We ran DFT (PBEsol) on AlB2-type VB<sub>2</sub> (at 10 GPa) and found that its unit cell dimension a is 2.954 Å, its c is 2.947 Å, its ρ<sub>calc</sub> is 5.410 g cm⁻³, its nearest-neighbor distance averaged over all atoms is 1.888 Å, its shortest V–X distance (X in the first shell) is 2.254 Å and its maximum first-shell bond length around vanadium is 2.254 Å. Experimentally, VB2 (C32, P6/mmm) at ambient pressure has a = 2.994, c = 3.048 Å (B-rich). Experimentally, VB2 (hexagonal, P6/mmm) at ambient pressure has a density of 5.06 g/cm³.

When Sr<sub>2</sub>NH (R-3m, No. 166) is calculated with PET-OMAD-S (machine-learned potential), the shear modulus (VRH average) is 47.10 GPa, the Hill Young's modulus E<sub>H</sub> is 105.0 GPa, the second-order elastic constant C<sub>11</sub> is 105.5 GPa, the second-order elastic constant C<sub>12</sub> is 25.70 GPa, the second-order elastic constant C<sub>13</sub> is 8.32 GPa and the second-order elastic constant C<sub>33</sub> is 112.7 GPa.

When CaGe<sub>2</sub> (P-3m1, No. 164) is calculated with DFT-LDA, the formation energy from the elements is -0.54 eV atom⁻¹.

We ran r2SCAN meta-GGA on CdAl<sub>2</sub>S<sub>4</sub> (Fd-3m, No. 227) (on the lattice of ZnAl2S4) and found that its harmonic average of the effective mass of holes over crystal directions is 0.464 m0.

We ran DFT (PBEsol) on fcc Ir (Fm-3m, No. 225) (-1.5% biaxial strain in the (001) plane) and found that its volume per atom is 13.8 Å^3/atom. In the lab, unstrained Ir (Fm-3m) shows a volume of 14.15 Å³/atom (diffraction).

We ran DFT (PBEsol) on TiAl3-type InPd3 (I4/mmm) and found that its DOS near E<sub>F</sub> (about ±0.2 eV) is 0.419 states/eV per atom, its Fermi velocity averaged over the Fermi surface is 6.293 10⁵ m/s, its shear modulus (VRH average) is 52.44 GPa, its Hill Young's modulus E<sub>H</sub> is 142.9 GPa, its second-order elastic constant C<sub>11</sub> is 226.1 GPa and its second-order elastic constant C<sub>12</sub> is 128.4 GPa.

We ran r2SCAN+SOC on LaAuGe (P6<sub>3</sub>mc, No. 186) (+0.75% biaxial strain in the (0001) plane) and found that its computed band gap is 0.00 eV.

We ran r2SCAN meta-GGA on HfNbC<sub>2</sub> (P-3m1, No. 164) and found that its DOS near E<sub>F</sub> (about ±0.2 eV) is 0.299 states/eV per atom, its Fermi velocity averaged over the Fermi surface is 5.833 10⁵ m/s, its free-carrier plasma energy averaged over all directions is 4.760 eV, its ab-plane unscreened plasma frequency is 4.909 eV, its unscreened plasma frequency along c is 4.447 eV and its product of resistivity and electron mean free path, averaged over directions is 13.44 10⁻¹⁶ Ω m².

When hexagonal ZnS is calculated with PBE0@PBE, the computed smallest direct gap is 4.222 eV. Experiment gives it a band gap of 3.91 eV (2H, 2 K, gap at Gamma).

When CdAs<sub>2</sub>O<sub>6</sub> (P-31m, No. 162) (+1.5% uniaxial strain along [0001]) is calculated with DFT (PBEsol), the computed smallest direct gap is 2.438 eV.

When zinc-blende GaAs (F-43m) (+2.4% uniaxial strain along [110], other dimensions held) is calculated with DFT-LDA, the elastic strain energy is 5.452 meV per atom and the uniaxial stress (tension positive) is 3.192 GPa.

We ran DFT (PBEsol) on YNi<sub>2</sub>B<sub>2</sub>C (I4/mmm, No. 139) and found that its resistivity ρ at 300 K is 29.3 μΩ-cm. In experiments on it, the resistivity is 36 μΩ cm (single crystal, 300 K).

We ran DFT (PBE) on Ba2TeSe (P4/mmm) (remark: doubtful: it includes the strain energy of another functional's geometry) and found that its mixing energy relative to BaSe and BaTe in the Fm-3m structure is 22.41 meV per atom.

When ScAgO2 (P63/mmc) is calculated with revTPSS, the computed band gap is 2.17 eV. Experimentally, ScAgO2 (R-3m) has an optical gap of 3.8 eV (powder, diffuse reflectance).

When B1 RbCl is calculated with DFT (PBE), the incompressibility is 14 GPa. When RbCl (Fm-3m) is measured, the bulk modulus is 16.21 GPa (NaCl structure, 298 K, from single-crystal elastic constants).

We ran r2SCAN meta-GGA on TiNbC (P3m1, No. 156) and found that its DOS near E<sub>F</sub> (about ±0.2 eV) is 0.944 states/eV per atom, its Fermi velocity averaged over the Fermi surface is 2.703 10⁵ m/s, its free-carrier plasma energy averaged over all directions is 4.261 eV, its ab-plane unscreened plasma frequency is 4.291 eV, its unscreened plasma frequency along c is 4.200 eV and its product of resistivity and electron mean free path, averaged over directions is 8.399 10⁻¹⁶ Ω m².

When CoCuAl3 (P3m1) is calculated with DFT (PBE), the DOS near E<sub>F</sub> (about ±0.2 eV) is 0.274 states/eV per atom.

When Be (P6<sub>3</sub>/mmc, No. 194) (+2.4% uniaxial strain along [0001], other dimensions held) is calculated with PBE+D3(BJ), the DOS near E<sub>F</sub> (about ±0.2 eV) is 0.051 states/eV per atom.

We ran DFT (PBEsol) on cubic CsCdCl<sub>3</sub> (at 1.5 GPa) (remark: without LO-TO splitting) and found that its highest-frequency Γ mode without LO–TO splitting is 261 1/cm.

We ran HSE06@PBE on Li<sub>3</sub>As (Fm-3m, No. 225) and found that its computed band gap is 1.81 eV.

We ran DFT (PBEsol) on BaS (Fm-3m, No. 225) (on the lattice of SrS) and found that its incompressibility is 99 GPa. In the lab, unstrained BaS (6-coordinated) shows a bulk modulus of 55.1 GPa.

When Hf<sub>2</sub>TaC<sub>2</sub>N (P-3m1, No. 164) is calculated with WC, the DOS near E<sub>F</sub> (about ±0.2 eV) is 0.249 states/eV per atom.

When SrCuP (P6<sub>3</sub>/mmc, No. 194) is calculated with PET-OMat-S (machine-learned potential), the formation energy from the elements is -0.83 eV atom⁻¹.

We ran WC on ZnO (F-43m) (+2% biaxial strain in the (001) plane, other dimensions held) and found that its electron band mass is 0.11 m0. Measurements on unstrained ZnO (P63mc) find an electron mass of 0.28 m_e (density-of-states).

When antifluorite Na<sub>2</sub>Se (Fm-3m, No. 225) (at 1 GPa) is calculated with HSE06@PBE, the computed smallest direct gap is 3.075 eV.

When B2 LiHg is calculated with DFT (PBEsol), the DOS near E<sub>F</sub> (about ±0.2 eV) is 0.295 states/eV per atom, the Fermi velocity averaged over the Fermi surface is 12.22 10⁵ m/s, the shear modulus (VRH average) is 20.88 GPa, the Hill Young's modulus E<sub>H</sub> is 53.37 GPa, the second-order elastic constant C<sub>11</sub> is 54.41 GPa and the second-order elastic constant C<sub>12</sub> is 32.95 GPa.

We ran WC on SrGaGeH (P3m1, No. 156) (on the lattice of BaGaGeH) (remark: doubtful: the gap is so narrow that the bands may be crossed or inverted) and found that its computed band gap is 0.05 eV.

We ran GW (G₀W₀@PBE) on vacancy-ordered double perovskite Cs2PtCl6 and found that its computed band gap is 4.35 eV. Experiment gives Cs2PtCl6 (Fm-3m) an optical gap of 2.16 eV (powder).

We ran PET-OMAD-S+D3(BJ) (machine-learned potential) on ScIn<sub>2</sub>GaN<sub>4</sub> (R-3m, No. 166) and found that its volume per atom is 11.2 Å^3/atom.

We ran DFT (PBEsol) on rock-salt SrSe (Fm-3m) (-3.6% biaxial strain in the (001) plane) and found that its min. optical phonon freq. at Γ (imag. as negative) is 117.0 1/cm, its orientation-averaged phonon thermal conductivity at room temperature is 20.65 W/mK, its lattice thermal conductivity perpendicular to the c axis at room temperature is 24.35 W/mK, its lattice contribution to the c-axis thermal conductivity at room temperature is 13.24 W/mK and its isotopically pure lattice thermal conductivity κ<sub>pure</sub> at room temperature, averaged over x, y and z is 21.86 W/mK.

When CuNiAl<sub>3</sub> (P3m1, No. 156) is calculated with EAM (force field), the second-order elastic constant C<sub>44</sub> is 18.28 GPa, the isotropic Poisson ratio (VRH) is 0.441, the longitudinal wave velocity of the polycrystalline aggregate is 4.895 km s⁻¹, the transverse elastic wave velocity in the polycrystal is 1.589 km s⁻¹ and the Debye temperature from elastic constants is 214.4 K.

We ran DFT-LDA on 3C-SiC (F-43m) (+3% biaxial strain in the (110) plane, other dimensions held) and found that its electron band mass is 0.30 m0. As measured, unstrained SiC (zincblende, F-43m) has an electron mass of 0.31 m_e.